compound	space group	case	functional	result	measured
CdCuSSe	R3m, #160	-	r²SCAN	density of states within about 0.4 eV of the Fermi energy 0.538 states/eV per atom	-
KBSi2O6	P212121	at 1.5 GPa	HSE03	calculated E$_{g}$ (direct) 7.268 eV	-
ordered GaP$_{0.25}$As$_{0.75}$	Amm2, #38	under uniaxial strain of +2.4% in the [100] direction	PBE	atomic volume 23 Å^3/atom	-
PbFCl-type BaFCl	-	P = 3 GPa	r²SCAN	calculated E$_{g}$ (direct) 5.863 eV	-
cubic Laves phase ThRu$_{2}$	-	+2% biaxial strain parallel to (001), zero out-of-plane strain	WC	density of states within about 0.2 eV of the Fermi energy 1.271 states/eV per atom	-
ordered AlP$_{0.5}$Sb$_{0.5}$	P3m1, #156	under uniaxial strain of -1% in the [11$\bar{2}$0] direction	r²SCAN	a-axis length 4.101 Å; cell parameter along the c axis 6.797 Å; mass per unit volume 3.490 g/cm3; average distance from each atom to its closest neighbor 2.451 Å; shortest Sb–X distance (X in the first shell) 2.586 Å; d$_{max}$ from Sb to its first coordination shell 2.664 Å	-
anatase TiO$_{2}$	I4$_{1}$/amd, #141	-	RPBE	atomic volume 12 Å^3/atom	volume 11.17 Å³/atom (diffraction)
K$_{2}$MoCl$_{6}$	Fm$\bar{3}$m, #225	biaxially strained by +0.75% in the (111) plane	PBEsol	atomic volume 26 Å^3/atom	unstrained K2MoCl6 (Fm-3m): volume 26.55 Å³/atom (diffraction)